DFT results

A P-on-O substitution (next to 3 Ga) in ordered InGa<sub>0.5</sub>Al<sub>0.5</sub>O<sub>3</sub> in P-6m2, #187 (x_P = 16.7%) was studied in LAK, where its theoretical highest occupied to lowest unoccupied eigenvalue gap equals 0.000 eV.

Within DFT-PBEsol, a neutral Y antisite on the Nb site (6-fold site) in yttrium scandium niobium oxide YScNb<sub>2</sub>O<sub>8</sub> in P2, #3 (supercell of 24 atoms) is found to have a mean radial shift ⟨Δr⟩ of the defect's first neighbours (negative if inward) of 0.253 angstrom and a greatest distance moved by any host atom of 0.683 angstrom.

Within DFT-PBEsol, a neutral Ag antisite on the Al site in Li<sub>2</sub>AgAl intermetallic in F-43m, #216 (supercell of 32 atoms) is found to have a mean radial shift ⟨Δr⟩ of the defect's first neighbours (negative if inward) of 0.028 angstrom and a greatest distance moved by any host atom of 0.111 angstrom.

Within SevenNet-l3i5 (machine-learned potential), YAl3N4 in Cmmm is found to have a G<sub>VRH</sub> of 80.57 GPa, an E<sub>VRH</sub> of 215.2 GPa, a Voigt-Reuss-Hill Poisson ratio ν<sub>VRH</sub> of 0.336, a longitudinal sound speed in the polycrystalline material of 8.336 km s⁻¹, a transverse wave speed c<sub>T</sub> in a polycrystalline solid of 4.146 km s⁻¹ and a Debye temperature Θ<sub>D</sub> from the average sound velocity of 642.9 K.

Within PBE+D3(BJ), a two-dimensional crystal of tolbachite (copper(II) chloride) (N = 3 layers) is found to have a CBM depth below vacuum of 6.5 eV.

Cd<sub>2</sub>Zn<sub>4</sub>Se<sub>3</sub>Te<sub>3</sub> in P3m1, #156 was studied in DFT-PBEsol, where its lattice parameter a equals 4.239 angstrom and its unit-cell parameter c equals 20.91 angstrom.

Within PBE+D3(BJ), a (11-20)-oriented surface of Ga<sub>2</sub>NAs in R3m, #160 (d<sub>slab</sub> = 5.4 Å) (remark: doubtful: it includes the strain energy of another functional's geometry) is found to have a surface energy of 0.6 J/m².

Within rSCAN, the (010) surface of BiSbSe3 in Cc (7.5 Å film) (remark: doubtful: it includes the strain energy of another functional's geometry) is found to have a surface energy of 0.0 J/m².

A (110)-oriented surface of B2 cobalt aluminide (d<sub>slab</sub> = 12.0 Å) was studied in DFT-PBE, where its D(E) averaged from about 0.2 eV below to about 0.2 eV above E<sub>F</sub> equals 0.499 states/eV per atom.

Within optB88-vdW, lead sulfite in P2<sub>1</sub>/m, #11 is found to have a ΔE<sub>f</sub> of -1.4 eV/atom. As measured, PbSO3 (phase not stated) has a formation enthalpy of -669.9 kJ/mol, or -1.389 eV/atom (298 K).

Within DFT-PBEsol, a (010)-oriented surface of WSiGe in Pmmn, #59 (d<sub>slab</sub> = 8.1 Å) is found to have a D(E) averaged from about 0.2 eV below to about 0.2 eV above E<sub>F</sub> of 0.715 states/eV per atom.

A sheet of VCl3 in R-3 (1 layer) was studied in PBE+D3(BJ), where its cleaving energy equals 0.2 J/m².

ordered Si<sub>2.5</sub>Ge<sub>1.5</sub>C in Cm, #8 was studied in DFT-r2SCAN, where its D(E) averaged from about 0.4 eV below to about 0.4 eV above E<sub>F</sub> equals 0.066 states/eV per atom.

A (11-20)-oriented surface of ordered Ta<sub>0.5</sub>Nb<sub>1.5</sub>Mo in P-3m1, #164 (d<sub>slab</sub> = 4.6 Å) was studied in DFT-PBE, where its vacuum work function equals 4.5 eV.

the gallium aluminum nitride Ga<sub>5</sub>AlN<sub>6</sub> in Cm, #8 was studied in DFT-PBE, where its harmonic average of the effective mass of holes over crystal directions equals 0.439 m₀.

Within HSE06@PBE, demicheleite-(Br) (BiSBr) in Pnma is found to have a theoretical widest DOS gap near the Fermi level E<sub>F</sub> of 2.636 eV and a theoretical highest occupied to lowest unoccupied eigenvalue gap of 2.636 eV. As measured, it has a band gap of 1.95 eV (experimental value quoted from Springer Materials).